Simulation summary

According to PBEsol+D3(BJ), rhombohedral Na2Li2SrP2 (space group R-3m, #166) has a mean electron effective mass of 0.38 m_e. At the TASK level, Cs2Mg2PSb (space group P4mm) shows a computed band gap of 2.48 eV. At the HISS+SOC level, tetragonal YRuIn5 (space group P4/mmm, #123) shows a density of states within about 0.2 eV of the Fermi level of 0.291 states/eV per atom. According to PET-OMAD-S (machine-learned potential), orthorhombic ordered Sc0.25Ga0.25Al0.5N (space group Pmm2, #25) has a lowest optical phonon at the zone centre (negative if imaginary) of 147.8 cm⁻¹. According to MS-PBEl, MoAu2Cu (space group P4mm) (remark: doubtful: it includes the strain energy of another functional's geometry) has a formation energy of 0.10 eV/atom. At the r²SCAN level, Ba2CrTaSO5 (space group I4mm) (remark: not the ground state) shows a volume of 14.8 Å³/atom. According to PBEsol, orthorhombic LuMoN3 (space group Cmcm, #63) has a mean electron effective mass of 0.71 m_e. At the r²SCAN+rVV10 level, orthorhombic BeCd2O3 (space group Imm2, #44) shows a formation energy of -1.68 eV/atom. At the AM05 level, hexagonal Ta3AlC2 (space group P6_3/mmc, #194) shows a density of states within about 0.4 eV of the Fermi level of 0.190 states/eV per atom. At the LDA level, trigonal Ga4N3As (space group P3m1, #156) (uniaxial strain ∥ [1-100]: -3%) shows a density of states within about 0.2 eV of the Fermi level of 0.131 states/eV per atom. According to PET-OMat-S (machine-learned potential), rhombohedral Ba2Rh2Zn (space group R-3m, #166) has an elastic constant C11 of 69.46 GPa, an elastic constant C12 of 28.78 GPa, an elastic constant C13 of -1.04 GPa, an elastic constant C33 of 19.01 GPa and an elastic constant C44 of -1.06 GPa. According to optB88-vdW, tetragonal ordered ZnSe0.8Te0.2 (space group I-4m2, #119) ((100) in-plane biaxial strain of -1%) has a computed smallest direct gap of 0.872 eV. At the PBEsol level, In2Al2P3As (space group P-4m2) shows a formation energy of -0.36 eV/atom. At the r²SCAN+SOC level, orthorhombic ordered La2GaAl2Sn0.5Ge0.5 (space group Imm2, #44) shows a density of states within about 0.4 eV of the Fermi level of 0.421 states/eV per atom. According to B3PW91, tetragonal MgAg2SiS4 (space group I-42m, #121) has a computed band gap of 2.98 eV. According to PBEsol, orthorhombic Ir3Ga (space group Cmmm, #65) has a volume of 14.0 Å³/atom. At the r²SCAN level, CaIn2O4 (space group Cmcm) (remark: without LO-TO splitting) shows a highest zone-center phonon frequency of 633 cm-1. At the r²SCAN+D4 level, monoclinic InSe (+3.38% shear deformation between [010] and [100]) shows a computed band gap of 1.33 eV. Experiment gives unstrained InSe (layered bulk crystal, polytype not specified, R3m) a band gap of 1.35 eV (optical transmission). According to PBEsol, TiPd2 (space group I4/mmm) (remark: without LO-TO splitting) has a highest zone-center phonon frequency of 214 cm-1. At the HSE06 level, SnSi3 (space group P-4m2) shows a computed smallest direct gap of 1.064 eV. At the HSE06 level, MgCu2SiSeTe3 (space group Cm) (+2.25% biaxial strain in the (001) plane, other dimensions held) shows a computed smallest direct gap of 1.511 eV, an energy relative to the unstrained cell of 9.192 meV/atom and a mean in-plane stress, positive in tension of 2.349 GPa. According to HLE16, cubic LiZrPtGa (space group F-43m, #216) has a birefringence (extraordinary less ordinary index) of 0.000. According to r²SCAN, rhombohedral Sr3SeO6 (space group R-3, #148) has a computed smallest direct gap of 3.692 eV. According to HSE06, monoclinic ScNbO4 (space group C2/m, #12) ((001) in-plane biaxial strain of +0.8%) has a volume of 13.8 Å³/atom. At the HSE06 level, rhombohedral CaSc2TiO6 (space group R-3, #148) (remark: doubtful) shows a hole mass (harmonic mean over directions) of 1.115 m_e. According to r²SCAN, monoclinic ordered In0.2Ga0.6Al0.2As0.4Sb0.6 (space group Cm, #8) (at p = 4.5 GPa) has a lowest optical phonon at the zone centre (negative if imaginary) of 36.47 cm⁻¹. According to HSE06, tetragonal Al2NP (space group P-4m2, #115) has an elastic constant C13 of 104.9 GPa, an elastic constant C33 of 154.4 GPa, an elastic constant C44 of 82.66 GPa, a Poisson's ratio (Hill average) of 0.278, a Vickers hardness (empirical estimate) of 10.54 GPa and a longitudinal speed of sound in a polycrystal of 8.984 km/s. According to HSE12s, CdZn4S3Te2 (space group R3m) (at 2 GPa) has a lowest optical phonon at the zone centre (negative if imaginary) of 28.24 cm⁻¹. According to PBEsol, rhombohedral ordered AlP0.5As0.25Sb0.25 (space group R3m, #160) (at p = 2 GPa) has a lowest optical phonon at the zone centre (negative if imaginary) of 46.04 cm⁻¹, a mean lattice thermal conductivity at 300 K of 19.97 W/(m K), a lattice thermal conductivity across the c axis at 300 K of 25.33 W/(m K) and a mean lattice thermal conductivity at 300 K with a single isotope of each element of 20.09 W/(m K). According to WC, rhombohedral Ir3Au (space group R-3m, #166) has a computed band gap of 0.00 eV. According to PET-OMat-S (machine-learned potential), tetragonal ordered RbMgAs0.5Sb0.5 (space group P4mm, #99) has a volume of 32.3 Å³/atom. At the r²SCAN+D3(BJ) level, triclinic ordered SnS1.5Se0.5 (space group P-1, #2) ((100) biaxial strain, ε∥ = +1.6%, ε⊥ = 0) shows a lowest optical phonon at the zone centre (negative if imaginary) of 69.14 cm⁻¹.